Simulation summary

compound  space group  method  remark  result  expt.
Cs3Bi2I6Cl3  P-3m1  HSEsol  -  ΔEf -1.22 eV atom⁻¹  -
orthorhombic Cr2SiO4  Fddd, #70  HSEsol  -  calculated direct gap Eg^dir 3.92 eV  -
orthorhombic NbAgO3  Pbcm, #57  r²SCANh  -  calculated electronic band gap 2.97 eV  band gap 2.8 eV (polycrystal, UV-vis absorption)
HfAu2  I4/mmm  BEEF-vdW, with its ensemble's spread  -  ΔEf -0.48 eV atom⁻¹  -
cubic BAs  -  revPBE+D3  -  high-frequency dielectric constant ε∞ 9.68  -
argyrodite-type Ag7AsS6  -  DFT-LDA  -  cell parameter a 10.207 Å  a = 10.475 Å (diffraction)
monoclinic KSb  P2_1/c, #14  r²SCAN+rVV10  -  crystal cohesive energy 2.43 eV atom⁻¹  -
tetragonal InAgSe2  -  AM05  -  volume per atom 27.6 Å3/atom  volume 27.00 Å³/atom (diffraction)
α-TaBiO4  -  HSEsol  -  static relative permittivity 51.9  TaBiO4 (phase not stated): static permittivity 43.5 (ceramic, microwave frequency)
monoclinic MoBi2O6  P2_1/c, #14  BLYP  it relaxed far from the starting structure  high-frequency dielectric constant ε∞ 4.89  -
Be  P63/mmc  PBE0  -  C33 407 GPa; C44 182 GPa; C66 142 GPa  C33 336.4 GPa (single crystal, 298 K, adiabatic), C44 162.5 GPa (single crystal, 298 K, adiabatic), C66 135.3 GPa (hexagonal)
Ti5Ge3  P63/mcm  LAK  -  magnetic moment 0.00 μ_B/atom  -
tetragonal VCeO4  I4_1/amd, #141  HSEsol  -  ΔEf -3.21 eV atom⁻¹  -
cubic Cr23C6  Fm-3m, #225  r2SCAN meta-GGA  -  volume per atom 10.4 Å3/atom  volume 10.41 Å³/atom (diffraction)
tetragonal La5Si3  I4/mcm, #140  vdW-DF3-opt2  -  volume per atom 27.1 Å3/atom  volume 28.05 Å³/atom (diffraction)
pseudobrookite Ti2MgO5  -  HSE06+D3  -  cell parameter a 3.697 Å; lattice parameter b 9.632 Å; unit cell dimension c 9.906 Å  a = 3.745, b = 9.728, c = 9.99 Å (diffraction, on the paper's own axes)
wurtzite ZnS  -  PBE+D3  -  calculated electronic band gap 2.24 eV  band gap 3.91 eV (2H, 2 K, gap at Gamma)
hexagonal Sc5Si3  P6_3/mcm, #193  HSE06 hybrid DFT  -  volume per atom 19.5 Å3/atom  -
tetragonal CoF2  P4_2/mnm, #136  PBE0  -  bulk modulus B0 109 GPa  bulk modulus 110.41 GPa (rutile, 298 K, adiabatic, Hill average from single-crystal elastic constants, ultrasonic pulse)
cubic Au3Ba4Ge20  Pm-3n, #223  r²SCAN+D4  -  volume per atom 23.3 Å3/atom  volume 23.32 Å³/atom (diffraction)
zincblende GaSb  -  SCAN  -  ΔEf -0.15 eV atom⁻¹  formation enthalpy -41.86 kJ/mol (298 K)
hexagonal close-packed Re  -  DFT-LDA  -  longitudinal sound velocity 5.56 km/s; transverse sound velocity 3.00 km/s; ΘD 410 K  longitudinal speed of sound 5.3 km/s (polycrystal), transverse speed of sound 2930 m/s (hcp), Debye temperature 415 K (calorimetric, low-temperature specific heat)
L12 AuCu3  -  vdW-DF2  -  volume per atom 15.1 Å3/atom  volume 13.08 Å³/atom (diffraction)
alunite (KAl3S2O14H6)  -  rVV10  -  ΔEf -1.93 eV atom⁻¹  formation enthalpy -5170 kJ/mol, or -2.0608 eV/atom (alunite, 298 K)